Computed values

Crystal, Space group, Case, Functional, Remark, Result, experimental value
MnCuAl, P4/nmm, -, PBEsol+DMFT, -, largest screened d-shell local moment in the paramagnetic phase 0.532 μB; largest instantaneous d-shell magnetic moment 2.062 μB; m*/m_band 1.519, -
La₂Al₂Te, #166, -, HSE06, -, theoretical bandgap energy 0.00 eV, -
NaMgSb, #216, -, BEEF-vdW, without LO-TO splitting, highest optical phonon frequency at Γ 193 cm-1, -
Pb₄CdSTe₄, #166, at 2 gigapascals, PBEsol, -, V/N 29.3 Å^3/atom, -
Ba2CrNbS6, Fm-3m, -, HSE06, not the ground state, net magnetization 0.30 Bohr magnetons per atom, -
K₂CdSnS₄, #82, -, r2SCAN, -, hole effective mass (harmonic mean over directions) 0.889 m0, -
InAlSe2, Cm, -, HSE06, -, mean bond length at the Al site for 4-fold coordination 2.400 Å, -
SnSi3Ge4, R3m, -, PBEsol, -, V/N 23.0 Å^3/atom, -
Na₅LiTePo₂, #44, -, HSE06, -, theoretical bandgap energy 2.29 eV, -
SrCoF₆, #166, +2.25% [11̄00] uniaxial strain, HSE06, "doubtful: a missing or small moment may come from starting with too little spin, or none", largest atomic spin magnetic moment 1.120 μB, -
AcBr₂I, #63, -, HSE06, -, theoretical bandgap energy 3.80 eV, -
ω-niobium, -, -, MACE-MPA-0 (machine-learned potential), -, V/N 18.6 Å^3/atom, Nb (Im-3m): volume 17.98 Å³/atom (diffraction)
NbCr2Si, Ama2, -, LDA, -, density of electronic states g(E) within roughly 0.2 eV on either side of the Fermi level 0.669 states/eV per atom, -
In₂Ga₂AsSb₃, #25, "+2% (100) biaxial strain, out-of-plane dimension fixed", r2SCAN, -, lowest Γ-point phonon frequency excluding acoustic modes (imaginary reported as negative) 42.69 cm-1, -
Ta₃NiPt, #42, -, optB86b-vdW, doubtful: it includes the strain energy of another functional's geometry, mixing energy relative to Ta₃Ni₂ and Ta₃Pt₂ in the I4/mmm structure -13.06 meV per atom, -
Pd₅Sn, #12, +1.5% biaxial strain parallel to (010), r2SCAN, -, lattice parameter a 8.818 Å; length of lattice vector b 3.954 Å; c-axis lattice parameter 5.657 Å; crystal density 11.45 g/cm³; average nearest-neighbour interatomic distance 2.781 Å; minimum first-shell distance around Pd 2.773 Å, -